We ran PET-MAD-S 1.6+D3(BJ) (machine-learned potential) on Zr3HfO8 in P-4m2, No. 115 (+2% strain applied along the [110] axis) and found that its atomic volume is 11.3 A^3/atom. When PtIrSi2 in P21/m, No. 11 ((010) biaxial strain, ε∥ = +2%, ε⊥ = 0) is calculated with LDA, the density of states within about 0.2 eV of the Fermi energy is 0.162 states/eV per atom, the strain energy per atom is 18.53 meV atom⁻¹ and the ⟨σ∥⟩ (tension positive) is 9.833 GPa. When Mn2LiO4 in Imma, No. 74 is calculated with PET-OMat-S (machine-learned potential) (remark: not the ground state), the atomic volume is 10.3 A^3/atom. Experimentally, Mn2LiO4 (Fd-3m) has a volume of 10.01 Å³/atom (diffraction). We ran PBEsol on Sn3C6Si in R3m and found that its atomic volume is 13.2 A^3/atom.